When MoCrC2 (space group P-6m2) is calculated with LDA, the ΔH_f is -0.10 eV/atom.

When Co2RhSc3 (space group I4/mmm) (at 1.5 GPa) is calculated with r²SCAN, the volume is 15.8 Å3/atom.

We ran r²SCAN on an isolated sheet of PtVSe2Te2 (remark: doubtful) and found that its work function Φ is 4.59 eV.

We ran LDA on AlInMn2 (space group P4/mmm) (remark: doubtful: it includes the strain energy of another functional's geometry) and found that its ΔH_f is 0.02 eV/atom.

We ran HSE on AuW3 (space group Pm-3n) (-0.8% uniaxial strain along [111]) (remark: doubtful) and found that its electronic density of states near the Fermi level (within about 0.2 eV) is 0.622 states/eV per atom.

We ran r²SCAN on In4Ir (space group Im-3m) (on the lattice of CoIn4) and found that its electronic density of states near the Fermi level (within about 0.2 eV) is 0.730 states/eV per atom.

We ran LDA on rock-salt CdTe (space group Fm-3m) (+1.6% uniaxial strain along [001]) and found that its electronic density of states near the Fermi level (within about 0.2 eV) is 0.508 states/eV per atom and its avg. Fermi velocity v_F is 5.658 10⁵ m/s.

When C7H8S (space group P2_1) (+3.6% biaxial strain in the (010) plane, other dimensions held) is calculated with r2SCAN+D3(BJ) (remark: doubtful), the harmonic average of the effective mass of holes over crystal directions is 5.492 mₑ.

When C6H4BrNO (space group P21/c) (at 4 GPa) is calculated with r2SCAN+D3(BJ), the volume is 9.8 Å3/atom. As measured, C6H4BrNO (P21/c) at ambient pressure has a volume of 12.52 Å³/atom (290 K, diffraction).

We ran HSE on WPt4Ag3 (space group I4/mmm) (on the lattice of WPt4Cu3) and found that its electronic density of states near the Fermi level (within about 0.2 eV) is 0.299 states/eV per atom.

We ran PBEsol+U on thortveitite-type Mn2As2O7 (spins ferromagnetic) and found that its net spin moment is 0.91 Bohr magnetons per atom.

When Zn3STe2 (space group P3m1) (+0.5% uniaxial strain along [1-100]) is calculated with AK13, the m_e* is 0.28 mₑ.